DFT results

Q: What does r2SCAN+SOC give for triiron silicide (Fm-3m)?
A: The DOS within ~0.2 eV of EF is 0.699 states/eV per atom, the maximum spin magnetic moment on a single atom is 2.583 Bohr magnetons and the maximum magnitude of the site-projected orbital moment is 0.039 Bohr magnetons.
In the lab, it shows an ordered moment of 1.2 μB (for Fe).

Q: What does r²SCAN give for Ga1 Mg2 O6 Pt1 (R3)?
A: The DOS within ~0.2 eV of EF is 0.506 states/eV per atom.

Q: What does HSE06 give for Ga3AsBi2 (P4/mmm) (on the lattice of Ga3PBi2)?
A: The DOS within ~0.2 eV of EF is 0.421 states/eV per atom.

Q: What does HSE06 give for Fe7 Mn1 (Fm-3m)?
A: The DOS within ~0.2 eV of EF is 0.490 states/eV per atom, the degree of spin polarisation around EF is -48.71 % and the maximum spin magnetic moment on a single atom is 3.970 Bohr magnetons.

Task: estimate the OFR2 result for Ag8 Au1 (I4/mmm) (under biaxial strain of +1.5% in the (001) plane, other dimensions fixed).
Answer: DOS within ~0.2 eV of EF 0.275 states/eV per atom

Task: estimate the HSEsol result for AlB2-type ZrB2 (P6/mmm) (-3% uniaxial strain along [1-100], other dimensions held).
Answer: DOS within ~0.2 eV of EF 0.078 states/eV per atom, strain energy 18.89 meV/atom and σ (uniaxial, tension positive) -20.71 GPa

Q: What does HSE06 give for Al5 As1 P4 (R-3m)?
A: The DOS within ~0.2 eV of EF is 0.207 states/eV per atom.

Q: What does HSE06 give for NpPSe (P4/nmm)?
A: The DOS within ~0.2 eV of EF is 0.445 states/eV per atom, the degree of spin polarisation around EF is 69.00 % and the maximum spin magnetic moment on a single atom is 3.227 Bohr magnetons.

Task: estimate the PBEsol result for Ag1 Al5 Ti4 (P4/mmm) (+0.8% [001] uniaxial strain).
Answer: DOS within ~0.2 eV of EF 0.747 states/eV per atom, strain energy 0.307 meV/atom and σ (uniaxial, tension positive) 0.677 GPa

Q: What does LAK give for Sc2 Te1 (P-3m1)?
A: The DOS within ~0.2 eV of EF is 0.980 states/eV per atom.

Task: estimate the PBEsol+SOC result for HfIr6Sn (P4/mmm).
Answer: DOS within ~0.2 eV of EF 0.745 states/eV per atom

Q: What does PBEsol give for Li2 Pd5 Sb1 (I4/mmm)?
A: The DOS within ~0.2 eV of EF is 0.418 states/eV per atom, the Hill shear modulus is 37.46 GPa, the Young's modulus (Voigt–Reuss–Hill average) is 101.6 GPa, the stiffness matrix element C11 is 175.4 GPa, the stiffness matrix element C12 is 61.65 GPa and the stiffness matrix element C13 is 113.2 GPa.